DFT results

When a free-standing 2D crystal of WSSe (space group P-3m1) (1 monolayer) is calculated with PET-OMat-S+D3(BJ) (machine-learned potential), the energy of formation is -0.65 eV per atom. We ran PW91 on the (11-20) surface of Ga2S3 (space group R-3c) (12.4 Å film) and found that its calculated smallest direct gap is 1.214 eV. As measured, bulk Ga2S3 (Cc) has a band gap of 3.2 eV. We ran DFT (PBE) on a free-standing 2D crystal of HfNCl and found that its ionization potential is 6.72 eV. When the (10-10) surface plane of GaGdMg (space group P-62m) (6.3 Å thin film) is calculated with DFT (PBEsol), the mean distance to the nearest neighbour is 2.823 Å, the distance between the film's outermost nuclei is 4.929 Å and the shortest distance between two atoms is 2.734 Å. We ran PET-OMAD-S (machine-learned potential) on Au (space group Im-3m) and found that its volume is 17.0 Å³ per atom. Measurements on Au (Fm-3m) find a volume of 16.96 Å³/atom (diffraction). We ran r2SCAN meta-GGA on ZnCdMg2O4 (space group C2/m) and found that its calculated widest gap near the Fermi level is 2.562 eV and its calculated gap between filled and empty levels is 2.562 eV. When the (010) surface plane of TaCrN2 (space group Cm) (4.1 Å thin film) is calculated with r2SCAN meta-GGA (remark: not the ground state; doubtful), the work function is 3.47 eV. We ran r2SCAN meta-GGA on the (11-20) surface of Zn4SSe3 (space group R3m) (5.9 Å film) (remark: doubtful: it includes the strain energy of another functional's geometry) and found that its surface energy is 0.47 J/m². We ran PBE+D3(BJ) on arsenic incorporated on the sulfur sublattice (next to 3 Ta) in MoTaS4 (space group P-6m2) (6.25% As doping, -1.2% biaxial strain in the (0001) plane) and found that its lattice constant a is 3.188 Å, its lattice constant c is 12.15 Å, its mean distance from the doped site to its 3 nearest neighbours is 2.654 Å and its change in volume per atom is 0.995 %. We ran DFT (PBE) on L10 PtPd (remark: doubtful) and found that its density of states within about 0.4 eV of the Fermi level is 1.566 states/eV per atom and its energy of mixing from Pt and Pd in the Fm-3m structure is -34.15 meV/atom. We ran r2SCAN meta-GGA on AsPTe3 (space group C2/m) and found that its mean electron mass is 0.13 electron masses. When a neutral carbon monovacancy in WHfC (space group P3m1) (27-atom supercell) is calculated with DFT (PBEsol), the density of states within about 0.4 eV of the Fermi level is 0.512 states/eV per atom. We ran DFT-LDA on a neutral germanium monovacancy (site 2 of 4) in Si3Ge5 (space group Pmm2) (in-plane biaxial strain of +0.75%, (100) orientation (pseudocubic {110}), 32-atom simulation cell, Ge-rich growth conditions) (remark: doubtful) and found that its defect formation energy is 2.92 eV. When W2Al (space group Fmmm) is calculated with r2SCAN meta-GGA, the density of states within about 0.2 eV of the Fermi level is 0.493 states/eV per atom and the mean Fermi velocity is 5.937 10⁵ m/s. When a (10-10) film of CdTe (about 12 Å thick, with S for the outermost Te) is calculated with PBE0@PBE, the calculated smallest direct gap is 2.313 eV. When SnGe (space group F-43m) is calculated with PET-OMAD-S (machine-learned potential), the longitudinal speed of sound in a polycrystal is 3.852 km/s, the transverse speed of sound in a polycrystal is 2.123 km/s and the elastic Debye temperature is 230.6 K. When Ag4GeCS6 (space group Cm) is calculated with r2SCAN meta-GGA (remark: doubtful: the cell and its end members may not have kept one structure), the energy of mixing from Ag2GeS3 and Ag2CS3 in the Cmc21 structure is 47.39 meV/atom. When L10 CoPt (space group P4/mmm) is calculated with DFT-LDA, the net moment is 1.14 μB per atom. When CoPt (P4/mmm) is measured, the net moment is 1.2 μB/atom. We ran SevenNet-l3i5 (machine-learned potential) on Ga2AlInO6 (space group R3) and found that its volume is 10.5 Å³ per atom. When a neutral Te interstitial in In3Te4 (space group R-3m) (28-atom cell) is calculated with DFT-LDA, the density of states within about 0.4 eV of the Fermi level is 0.341 states/eV per atom. We ran HSE06@PBE on a free-standing 2D crystal of Ga2SeS (remark: doubtful) and found that its ionization potential is 6.68 eV. When the (001) surface plane of FeNi (space group Cccm) (8.7 Å thin film) is calculated with RPBE (remark: doubtful: it includes the strain energy of another functional's geometry), the surface energy is 2.37 J/m². We ran rev-vdW-DF2 on the (0001) surface of Pt2Si3 (space group P63/mmc) (12.1 Å film) (remark: doubtful: it includes the strain energy of another functional's geometry) and found that its surface energy is 1.32 J/m². When FeZr2 (space group I4/mcm) is calculated with r2SCAN+rVV10 (remark: doubtful: it includes the strain energy of another functional's geometry), the energy of formation is 0.03 eV per atom.